Computed values

We ran r²SCAN on the (001) facet of rock-salt silver chloride in Fm-3m (t_film = 22.2 Å) and found that its calculated band gap is 1.5 eV. As measured, bulk AgCl (rock-salt, Fm-3m) has a band gap of 3.2 eV (300 K, indirect).

When a neutral antimony-site vacancy (site 2 of 4) in indium aluminum antimonide In₅AlSb₆ in Pmm2 (24-atom host supercell) is calculated with PBEsol, the mean outward shift of the defect site's first shell of neighbours is -0.140 Å and the largest shift of a host atom is 0.648 Å.

We ran HSE06@PBE on the (010) facet of ordered Ge₀.₅Si₀.₅O₂ in Cc (t_film = 8.9 Å) and found that its calculated smallest direct gap is 5.964 eV.

We ran PBE0@PBE on an ultrathin sheet of ordered Hf₀.₇₅Zr₀.₂₅Se₂ and found that its calculated band gap is 2.1 eV.

When the strontium scandium vanadium oxide Sr₂ScVO₆ in I4/m is calculated with SevenNet-l3i5 (machine-learned potential), the volume is 13 Å³ per atom.

When ZrMoCS in P-6m2 is calculated with PET-OMAD-S (machine-learned potential), the elastic constant C44 is 115.5 GPa.

When the (10-10) facet of w-boron nitride in P6₃mc (t_film = 4.4 Å) is calculated with PET-OMAD-S (machine-learned potential), the surface energy is 0.2 J/m².

When cubic double perovskite barium magnesium tungstate is calculated with r²SCAN, the volume is 13 Å³ per atom. In experiments on it, the volume is 13.35 Å³/atom (diffraction).